When 1T-CrS2 is calculated with HSE12, the computed electronic band gap is 0.00 eV.

We ran vdW-DF-cx on La2Pd3Ge [R-3m] and found that its mean density of states in a window of roughly ±0.2 eV centred on EF is 0.694 states/eV per atom.

When Rb2InBiI6 [R3] (pressurized to 1 GPa) is calculated with HSE06, the computed electronic band gap is 1.31 eV.

When AlMo4 [I4/m] is calculated with r2SCAN, the computed electronic band gap is 0.00 eV.

We ran vdW-DF-cx on BaAu2B2 [I4/mmm] and found that its formation energy from the elements is 0.23 eV atom⁻¹.

When Sr2HfZr2O8 [C2/m] is calculated with MACE-MPA-0 (machine-learned potential), the volume per atom is 15.7 Å^3/atom.

When Li2Na2ZrS3Se [P1] is calculated with r2SCAN (remark: doubtful: two programs disagree under PBEsol), the lattice parameter along the a axis is 6.734 Å.

We ran HSE12s on CaFeCoP2 [I-4m2] (on the lattice of BaFeCoP2) and found that its computed electronic band gap is 0.00 eV.

We ran HSE06 on MoTiSe2Te2 [P2/m] (lattice parameters set to HfTiSe2Te2 values) and found that its computed electronic band gap is 0.00 eV.

When LaCo2Ag [P4/mmm] is calculated with MACE-MPA-0 (machine-learned potential), the bulk modulus B0 is 99 GPa.

We ran MACE-MPA-0+D3(BJ) (machine-learned potential) on YInCO [P63mc] and found that its formation energy from the elements is -1.21 eV atom⁻¹.

When ordered Cd0.875Hg0.125S [P3m1] is calculated with r2SCAN, the CBM effective mass is 0.14 m0.

We ran r2SCAN on ordered CdIn1.5Ga0.5O4 [R-3m] and found that its lowest zone-center optical phonon frequency (negative if imaginary) is 89.67 cm⁻¹, its average lattice thermal conductivity at 300 K is 12.72 W/mK, its phonon thermal conductivity perpendicular to the c-axis at 300 K is 13.01 W/mK, its c-axis lattice thermal conductivity at 300 K is 12.13 W/mK and its mean κ_lat of the monoisotopic crystal at T = 300 K is 12.83 W/mK.

When Ca4Co [Pm-3m] is calculated with LDA, the mean density of states in a window of roughly ±0.2 eV centred on EF is 0.822 states/eV per atom.

When GeP2 [Pa-3] (at 16 GPa) is calculated with HSE06, the computed electronic band gap is 0.00 eV.

When Bi2Sb4As3Se3 [P-1] is calculated with HSE06 (remark: doubtful: the cell and its end members may not have kept one structure), the ΔH_mix relative to Bi2AsSe (R-3m) and Sb2AsSe (R-3m) is 0.441 meV per atom.

We ran PBEsol on RbZnInBr6 [P312] and found that its formation energy from the elements is -1.18 eV atom⁻¹.

We ran mBEEF on Pd and found that its volume per atom is 14.7 Å^3/atom. Measurements on Pd (Fm-3m) find a volume of 14.71 Å³/atom (diffraction).

We ran PET-MAD-S 1.6+D3(BJ) (machine-learned potential) on AgAuIn2Te4 [Fmm2] and found that its formation energy from the elements is -0.28 eV atom⁻¹.

We ran SevenNet-0 (machine-learned potential) on NaSc2BiO6 [R3] (at 4 GPa) and found that its lowest zone-center optical phonon frequency (negative if imaginary) is 138.6 cm⁻¹.

When PbH4 [C2/c] (pressurized to 8 GPa) is calculated with MS2, the mean density of states in a window of roughly ±0.2 eV centred on EF is 0.059 states/eV per atom.

When Nb3Rh [Pm-3n] is calculated with r2SCAN, the mean density of states in a window of roughly ±0.2 eV centred on EF is 0.637 states/eV per atom, the arithmetic mean of the Voigt and Reuss shear moduli is 94.28 GPa, the Hill Young's modulus EH is 246.6 GPa, the C11 is 404.2 GPa, the C12 is 119.2 GPa and the C44 is 71.08 GPa.

We ran PET-OMAD-S (machine-learned potential) on ScZrRhCu [F-43m] (under biaxial strain of +2.25% in the (001) plane, other dimensions fixed) and found that its lowest zone-center optical phonon frequency (negative if imaginary) is 53.79 cm⁻¹.

When In2Al2N3As [Cm] is calculated with PET-MAD-S 1.6 (machine-learned potential), the formation energy from the elements is -0.51 eV atom⁻¹.